Calculations on UWO6 in P-1 with r²SCAN+rVV10 yield a volume of 14.4 Å3/atom.
Calculations on calcite-type barium carbonate with DFT (r2SCAN) yield a volume of 17.1 Å3/atom. When BaCO3 (Pnma) is measured, the volume is 15.23 Å³/atom (diffraction).
Calculations on TiCuH in P4/nmm with DFT (r2SCAN) yield a volume of 10.2 Å3/atom.
With r²SCAN+D4, we obtain for lithium ditungstate in I4/mmm a volume of 11.4 Å3/atom. Experimentally, Li2W2O7 (P-1) has a volume of 12.26 Å³/atom (diffraction).
Calculations on NaNi2As2 in C2/m with DFT (r2SCAN) yield a volume of 16.3 Å3/atom.
With HSE06+D3, we obtain for BiCdO2Br in Amm2 a volume of 19.3 Å3/atom.
With DFT-PBE, we obtain for LaRhPb in P-62m a volume of 24.4 Å3/atom.
With DFT (r2SCAN), we obtain for tin difluoride in Fm-3m a volume of 16.5 Å3/atom. In the lab, SnF2 (P212121) shows a volume of 18.11 Å³/atom (diffraction).
Calculations on AcPd2Pb in Pmma with r²SCAN+rVV10 yield a volume of 24.0 Å3/atom.
With HSE06+D3, we obtain for YOAt in R-3m a volume of 23.3 Å3/atom.
Calculations on RaPdP in P21/c with DFT (r2SCAN) yield a volume of 26.6 Å3/atom.
Calculations on RbCoO2 in I-42d with r²SCAN+U yield a volume of 16.1 Å3/atom.
With DFT (r2SCAN), we obtain for SrAlH4I in P-1 a volume of 20.6 Å3/atom.
Calculations on KCuSe in P6_3/mmc with DFT (r2SCAN) yield a volume of 24.1 Å3/atom. Measurements on KCuSe (P63/mmc) find a volume of 24.06 Å³/atom (diffraction).
With DFT-PBE, we obtain for BaLaSi in P4/nmm a volume of 34.3 Å3/atom.
Calculations on Ca3Sb4O12F2 in R-3m with DFT (r2SCAN) yield a volume of 13.1 Å3/atom.